Compound	Symmetry	Case	Theory	Result	expt.
blue bronze K₃Mo₁₀O₃₀	-	-	AM05	volume 14.8 Å³ per atom	volume = 14.08 Å³/atom (diffraction)
ferroelectric LiNbO₃	-	-	r2SCANh	isotropic shear modulus 69.2 GPa; Young's modulus of a randomly oriented polycrystal 174 GPa; isotropic Poisson ratio ν 0.257; single-crystal elastic constant C11 212 GPa; single-crystal elastic constant C12 63.0 GPa; single-crystal elastic constant C13 70.4 GPa	shear modulus = 66.2 GPa (trigonal, single crystal, 293 K, Hill average of single-crystal constants, adiabatic, resonance), Young's modulus = 170 GPa, Poisson's ratio = 0.25, C11 = 202 GPa (single crystal, 298 K), C12 = 55 GPa (single crystal, 298 K), C13 = 75 GPa (trigonal, single crystal, 293 K, ultrasonic)
LuMnO3	P63cm	-	HSE06+D3	single-crystal elastic constant C33 377 GPa; single-crystal elastic constant C44 111 GPa; single-crystal elastic constant C66 60.1 GPa	-
Nd3Ga3Ge2O10S3	P-62c	-	vdW-DF-cx	E_f -2.22 eV atom⁻¹	-
Cs₃Nb₂AsSe₁₁	Cc	-	RPBE	calculated direct gap Eg^dir 1.33 eV	-
Eu₃S₄	I4̄3d	-	DFT-r2SCAN	cell length a 8.582 Å	a = 8.534 Å (Th3P4 type)
chalcopyrite CuAlTe₂	-	at the r2SCAN+rVV10 geometry	DD-RSH-CAM with spin-orbit coupling	calculated direct gap Eg^dir 2.38 eV	band gap = 2.06 eV (chalcopyrite, 300 K)
SrGa2O4	P21/c	-	DFT-r2SCAN	cohesive energy 5.15 eV atom⁻¹	-